Simulation summary

formula	space group	case	method	result	measured
N₅Zr₆	R-3m, No. 166	-	r²SCAN	theoretical electronic band gap 0.00 eV	-
AsGeThY	R3m, No. 160	-	r²SCAN+rVV10	bulk modulus B 85 GPa	-
AsLiO₅Pt	P-1, No. 2	-	r²SCAN	calculated density 6.69 g/cm³; energy relative to the most stable decomposition products 50 meV/atom; cohesive energy Ec 4.30 eV/atom	-
AsSb	Pnma, No. 62	-	r²SCAN+rVV10	net spin moment 0.00 μB/atom	-
Tc4Os4CN	P-6m2	-	r²SCAN	E_form -0.09 eV/atom	-
open-framework Si (Si24)	-	-	r²SCAN	average volume per atom 20.7 Å^3/atom	Si (Fd-3m): volume 20.02 Å³/atom (298 K, diffraction)
Al₇Ga₅O₁₇	Cm, No. 8	-	r²SCAN	average volume per atom 11.1 Å^3/atom	-
antiperovskite HLi₃Te	-	temperature: 300	r²SCAN	κL along the highest-κ direction at 300 K (r2SCAN, BTE) 2.16 W/m-K; direction-averaged phonon thermal conductivity of the isotopically pure crystal at 300 K from the Boltzmann transport equation with r2SCAN 2.19 W/m-K; r2SCAN BTE 4ph share of heat-carrying phonon scattering at T = 300 K 13.0 %; phonon mean free path at 50% cumulative lattice thermal conductivity at 300 K (BTE, r2SCAN) 9.3 nm; lattice thermal conductivity along the a axis at 300 K from the Boltzmann transport equation with r2SCAN 2.16 W/m-K; r2SCAN lattice thermal conductivity κL in the b direction at 300 K from the phonon Boltzmann equation 2.16 W/m-K	-
Co₄CuO₅	P-1, No. 2	-	r²SCAN+U+rVV10	calculated density 6.59 g/cm³; energy relative to the most stable decomposition products 41 meV/atom	-
W2Si3As3SeS3	R3	-	r²SCAN+D4	calculated density 5.45 g/cm³; energy relative to the most stable decomposition products 32 meV/atom	-
Al2S3	R-3c	-	HSE06	E_form -1.17 eV/atom	Al2S3 (P61): formation enthalpy -724 kJ/mol (single crystal, 298 K)
B₄Mg₃Mn₅O₁₆	P1, No. 1	-	r²SCAN+U	bulk modulus B 134 GPa	-
Sc3SbTe2	Cmcm	-	r²SCAN+rVV10	bulk modulus B 70 GPa	-
GaNTi₂	P6₃/mmc, No. 194	-	GGA-PBEsol	average volume per atom 12.7 Å^3/atom	-
InS	P6₃mc, No. 186	-	r²SCAN+rVV10 with independent particles and HSE06's gap	polarization anisotropy of the absorption onset 1.43 eV; IPA optical dielectric constant 6.59; theoretical maximum solar cell efficiency for a film 500 nm thick 26.1 %; α(589 nm) 2.29 per μm	-
O₆Sn₂Zr	Cmmm, No. 65	-	GGA-PBEsol	E_form -2.30 eV/atom	-